Calculated properties

According to LDA, tetragonal Mn3Pt intermetallic in P-4m2, #115 (ε_biax = -2.25% in the (001) plane) has a magnetic moment per atom of 0.00 μB/atom.
According to LDA, cubic strontium manganese tungsten oxide (Sr2MnWO6) in Fm-3m, #225 (lattice parameters set to Sr2CuWO6 values) (remark: doubtful: the cell isn't fully relaxed) has a magnetic moment per atom of 0.10 μB/atom.
At the LDA level, orthorhombic Fe4Co intermetallic in Fmmm, #69 shows a magnetic moment per atom of 2.37 μB/atom.
According to PW91, tetragonal hafnium vanadium nitride (HfVN2) in P4/mmm, #123 has a magnetic moment per atom of 0.37 μB/atom.
At the PBE level, cubic Fe3Sn intermetallic in Fm-3m, #225 shows a magnetic moment per atom of 1.62 μB/atom. Experimentally, Fe3Sn (P63/mmc) has a saturation moment per atom of 1.7 μB (single crystal, 2 K, SQUID magnetometry).
According to PBEsol, BaMnPBi in I4/mmm has a magnetic moment per atom of 0.00 μB/atom.
At the r2SCAN level, NaCl-type thulium nitride shows a magnetic moment per atom of 1.00 μB/atom.
At the PBE level, hexagonal CaLi9Co2 intermetallic in P6/mmm, #191 shows a magnetic moment per atom of 0.25 μB/atom.
According to AM05, C1b MnPtSb has a magnetic moment per atom of 1.34 μB/atom. Measurements on it find a saturation moment per atom of 1.38 μB (C1b, 0 K, slowly cooled from 850 C, ordered).
At the PBE level, cubic zirconium iron silicide (Zr6Fe16Si7) in Fm-3m, #225 shows a magnetic moment per atom of 0.18 μB/atom.
According to r2SCAN, monoclinic BaCoGe2O6 in C2/c, #15 has a magnetic moment per atom of 0.00 μB/atom.
According to PW91, cubic manganese iron indium oxide (MnFeIn4O8) in F-43m, #216 (remark: not the ground state) has a magnetic moment per atom of 0.65 μB/atom.
At the PBE level, cubic iron lead tantalum oxide (FePb2TaO6) in Fm-3m, #225 (remark: not the ground state) shows a magnetic moment per atom of 0.50 μB/atom.
At the PBE level, LuFe6GaGe5 in P-6m2 shows a magnetic moment per atom of 0.00 μB/atom.
At the PBE level, orthorhombic barium strontium ruthenium oxide (BaSrRu2O6) in Imm2, #44 shows a magnetic moment per atom of 0.35 μB/atom.
At the PBE level, cubic Ni3Ag intermetallic in Fm-3m, #225 shows a magnetic moment per atom of 0.37 μB/atom.
At the PBE level, hexagonal CoAg intermetallic in P-6m2, #187 shows a magnetic moment per atom of 0.85 μB/atom.
At the PBEsol level, orthorhombic manganese sulfide in Cmc2_1, #36 (+1% uniaxial deformation along [001]) shows a magnetic moment per atom of 0.00 μB/atom.
According to PBE, rhombohedral BrNNaTi in R3m, #160 (ε_biax = +2% in the (11-20) plane) has a magnetic moment per atom of 0.24 μB/atom.
According to PBEsol, tetragonal FePtNi6 intermetallic in P4/mmm, #123 has a magnetic moment per atom of 0.83 μB/atom.
At the r2SCAN level, tetragonal MnCo6Pt intermetallic in P4/mmm, #123 (ε_biax = -0.75% in the (100) plane) shows a magnetic moment per atom of 1.84 μB/atom.
At the r2SCAN level, CoNiMo2O8 in C2/m shows a magnetic moment per atom of 0.42 μB/atom.
According to PBE+rVV10L, cubic vanadium titanium oxide (VTiO3) in Pm-3m, #221 (under an applied pressure of 4 GPa) has a magnetic moment per atom of 0.60 μB/atom.
According to PBE+rVV10L, hexagonal MoS2Se2V in P-6m2, #187 (+1.5% (0001) biaxial strain, out-of-plane dimension fixed) has a magnetic moment per atom of 0.12 μB/atom.
According to LDA, cubic magnesium nickel chromium oxide (MgNiCr4O8) in F-43m, #216 (ε_biax = +2.4% in the (111) plane) has a magnetic moment per atom of 0.90 μB/atom.
According to RPBE, orthorhombic sodium manganese chloride (Na2MnCl4) in Pbam, #55 (spin-polarized, FM) has a magnetic moment per atom of 0.71 μB/atom.
At the PBE level, CuPt2FeO4 in C2/m shows a magnetic moment per atom of 0.14 μB/atom.
According to PBEsol, CoPd in P4/mmm (spins alternating (100) planes) has a magnetic moment per atom of 0.00 μB/atom. Experimentally, CoPd (phase not stated) has a saturation moment per atom of 1.16 μB.
According to HSE06, MnSe in P63/mmc (remark: not the ground state) has a magnetic moment per atom of 2.37 μB/atom.
At the r2SCAN level, orthorhombic sodium lithium manganese fluoride (NaLiMn2F7) in Imm2, #44 shows a magnetic moment per atom of 0.82 μB/atom.
According to PBE+D3(BJ), monoclinic chromium(II) iodide in P2_1, #4 (-1% uniaxial deformation along [100]) has a magnetic moment per atom of 0.00 μB/atom.
According to WC, cubic lanthanum vanadite in Pm-3m, #221 (remark: not the ground state; doubtful) has a magnetic moment per atom of 0.11 μB/atom.